DFT results

PBEsol0 run on Rb2GeS3 in C2/m, Br substituting for S (site 1 of 3), 16.7% Br (remark: doubtful) finished: computed widest band gap in the vicinity of the Fermi level = 1.618 eV
DFT (r2SCAN) run on wolframite-type manganese(II) molybdate in P2/c, No. 13, Fe-for-Mn substitution (FeMn), sublattice concentration 1/4 (remark: not the ground state) finished: computed widest band gap in the vicinity of the Fermi level = 0.347 eV, computed E_LUMO − E_HOMO = 0.038 eV
DFT (LDA) run on stishovite (SiO2) in P42/mnm, neutral Si vacancy, 24-atom cell (remark: doubtful: the moment doesn't fit the electron count, so bands are partly filled on this k-mesh) finished: computed widest band gap in the vicinity of the Fermi level = 5.426 eV, computed E_LUMO − E_HOMO = 0.000 eV; vs expt.: undoped SiO2 (P42/mnm): optical gap = 8.75 eV (single crystal, 290 K, optical absorption threshold)
hybrid DFT (HSE06) run on magnesium metatitanate (MgTiO3), N-for-O substitution (NO) in a sheet, sublattice concentration 1/18 (remark: doubtful) finished: computed widest band gap in the vicinity of the Fermi level = 2.606 eV